{"formula": "MgO", "sg": "P63mc, no. 186", "xc": "PBE", "ΔE_f [eV per atom]": -2.64, "experiment": "MgO (Fm-3m): formation enthalpy = -612 kJ/mol (298 K)"}
{"formula": "AgLiSb2F12", "sg": "R-3m, no. 166", "case": "pressure: 2.5 GPa", "xc": "PBEsol", "lattice constant a [Å]": 5.510, "c-axis length [Å]": 29.57, "mass density [g/cc]": 3.757, "avg. NN distance r_NN [Å]": 1.931, "shortest bond length from F to its first coordination sphere [Å]": 1.899, "longest F bond length in the first coordination shell [Å]": 1.964}
{"formula": "GeZrCSn", "sg": "P3m1, no. 156", "xc": "rev-vdW-DF2", "density of states within about 0.2 eV of the Fermi energy [states/eV per atom]": 0.625}
{"formula": "Pt", "xc": "GFN1-xTB (tight binding)", "average volume per atom [Å³/atom]": 17.3, "experiment": "volume = 15.08 Å³/atom (diffraction)"}
{"formula": "CoCl2", "sg": "C2/m, no. 12", "xc": "r2SCAN0", "computed band-gap energy [eV]": 5.55, "experiment": "CoCl2 (R-3m): optical gap = 3.35 eV (single crystal, charge-transfer absorption edge)"}
{"formula": "AlIn3As4", "sg": "P-43m", "xc": "r2SCAN", "lowest optical-branch frequency at the BZ center (negative for an imaginary mode) [cm-1]": 54.26}
{"formula": "beta-Y2Si2O7", "sg": "C2/m", "case": "+2% uniaxial strain along [001]", "xc": "PBEsol", "hole conductivity effective mass (directional harmonic mean) [mₑ]": 2.777, "strain energy E_s [meV per atom]": 1.826, "uniaxial tensile stress (negative in compression) [GPa]": 2.430}
{"formula": "MoIr", "sg": "P-6m2, no. 187", "xc": "r2SCAN", "computed band-gap energy [eV]": 0.00, "experiment": "MoIr (Pmma): band gap = 0 eV (a metal, no gap)"}
{"formula": "Li2TaTe2", "sg": "P-4m2", "xc": "PET-OMat-S (machine-learned potential)", "remark": "doubtful: it relaxed to a cell whose proportions differ from the given one's by over 8%; without LO-TO splitting", "highest Γ-point phonon frequency [cm-1]": 355}
{"formula": "LaMnAg2", "sg": "P4/mmm, no. 123", "xc": "PBEsol", "mass density [g/cc]": 8.389, "avg. NN distance r_NN [Å]": 2.874, "lattice constant a [Å]": 3.300, "c-axis length [Å]": 7.444, "⟨d_NN⟩ (Ag site, 13-fold coordination) [Å]": 3.085}
{"formula": "Al2B2N3Sb", "sg": "P3m1, no. 156", "xc": "PBE+D3(BJ)", "average volume per atom [Å³/atom]": 11.0}
{"formula": "CuInSi", "sg": "I4mm", "xc": "LDA", "remark": "doubtful", "average electron speed at the Fermi level [10⁵ m/s]": 10.24}
{"formula": "BaH2GeO4", "sg": "I-42d, no. 122", "xc": "mBJ", "remark": "doubtful", "hole conductivity effective mass (directional harmonic mean) [mₑ]": 6.851}
{"formula": "CrTiCN", "sg": "R3m, no. 160", "xc": "SCAN", "remark": "doubtful: it includes the strain energy of another functional's geometry", "ΔE_f [eV per atom]": -0.93}
{"formula": "TaW3S8", "sg": "Pmm2, no. 25", "xc": "PBE", "remark": "doubtful", "density of states within about 0.4 eV of the Fermi energy [states/eV per atom]": 0.217}
{"formula": "GaAlBN3", "sg": "P3m1, no. 156", "case": "pressure: 4.5 GPa", "xc": "HSE06@PBE", "computed band-gap energy [eV]": 4.74}
{"formula": "SnSSe", "case": "sheet", "xc": "LDA", "work function φ [eV]": 5.96}
{"formula": "CoAg2Cu", "sg": "P2/m, no. 10", "case": "at the lattice parameters of CoNi2Cu", "xc": "revPBE", "net magnetization [Bohr magnetons per atom]": 0.30}
{"formula": "ordered NbS1.5Se0.5", "sg": "P3m1, no. 156", "xc": "PBE+D3(BJ)", "bulk modulus K [GPa]": 55}
{"formula": "Sr3As4", "sg": "Fdd2, no. 43", "xc": "r2SCAN", "hole conductivity effective mass (directional harmonic mean) [mₑ]": 1.067}
{"formula": "CsAu3O2", "sg": "P-3m1, no. 164", "case": "at the lattice parameters of CsAg3O2", "xc": "GLLB-SC", "effective mass of electrons [mₑ]": 2.65}
{"formula": "PtNiCu6", "sg": "P4/mmm, no. 123", "case": "(001) in-plane biaxial strain of +4.5%", "xc": "PET-OMat-S (machine-learned potential)", "average volume per atom [Å³/atom]": 12.4}
{"formula": "LiNbS3", "sg": "R3c", "xc": "r2SCAN+D3(BJ)-ATM", "ΔE_f [eV per atom]": -1.18}
{"formula": "HfCrSb2", "sg": "P-3m1, no. 164", "xc": "PBE", "remark": "not the ground state", "computed band-gap energy [eV]": 0.00}